| formula | symmetry | case | observed | method | remark | result |
|---|---|---|---|---|---|---|
| PbAg2GeS4 | Ama2 | - | band gap = 1.68 eV (orthorhombic) | HSE06 hybrid DFT | - | calculated Eg (direct) 2.34 eV |
| SiSeS | P2_1/c | - | - | r2SCAN meta-GGA | - | magnetic moment per atom 0.00 μB per atom |
| Sm4InS2 | Cmcm | - | - | r2SCAN+rVV10 | 4f moments left out; the magnetic order is undecided | magnetic moment per atom 0.12 μB per atom |
| NaLa2RuO6 | P21/c | - | - | derived from the RPA on the spins' coupling (on r2SCAN+U's orbitals) | - | EFM − E_AFM for the lowest antiparallel configuration (RPA) 5 meV per magnetic atom |
| Pb7SiTe8 | Fm-3m | - | - | r2SCAN+rVV10 | - | incompressibility 46 GPa |
| Ho(TeO3)Cl | Pnma | - | - | r2SCAN+rVV10 | - | ρ 5.54 g/cm3; energy relative to competing phases -8 meV atom⁻¹ |
| C4N4S3 | P2_1/m | (010) facet | - | r2SCAN+rVV10 | - | surface formation energy 0.16 J/m2 |
| Mo6Fe7 | R-3m | - | - | r2SCAN meta-GGA | - | cell volume per atom 13.3 Å^3/atom |
| PbNiZr half-Heusler | - | - | - | r2SCAN meta-GGA | - | ρ 9.97 g/cm3; energy relative to competing phases -121 meV atom⁻¹; E_coh per atom 4.89 eV/atom |
| wurtzite HgSe | P63mc | - | HgSe (F-43m): shear modulus = 14.8 GPa (isotropic average of measured elastic constants) | GGA-PBEsol | - | elastic shear modulus 14 GPa; elastic modulus (E) 38 GPa |
| CrCuTeO6 | P4_2nm | - | - | r2SCAN meta-GGA | - | cell volume per atom 10.3 Å^3/atom |
| β-Si3N4 | - | - | formation enthalpy = -828 kJ/mol (powder, 298.15 K, fluorine combustion calorimetry); Si3N4 (α, P31c): cohesive energy = 3993.2 kJ/mol | the RPA on formation and cohesion (on r2SCAN's orbitals) | - | RPA atomization energy per atom 5.84 eV/atom; RPA energy of formation ΔEf -1.20 eV/atom |
| Pd5Fe3 | Cmmm | - | - | r2SCAN meta-GGA | - | elastic shear modulus 66 GPa; elastic modulus (E) 176 GPa |
| Al3CoO6 | R3 | - | - | r2SCAN meta-GGA | - | cell volume per atom 8.5 Å^3/atom |
| Cd3CaO4 | Cmmm | - | - | r2SCAN meta-GGA | - | formation energy from the elements -1.76 eV/atom |
| MgSiO3 ilmenite | - | (11-23) facet | - | r2SCAN meta-GGA | - | surface formation energy 1.26 J/m2 |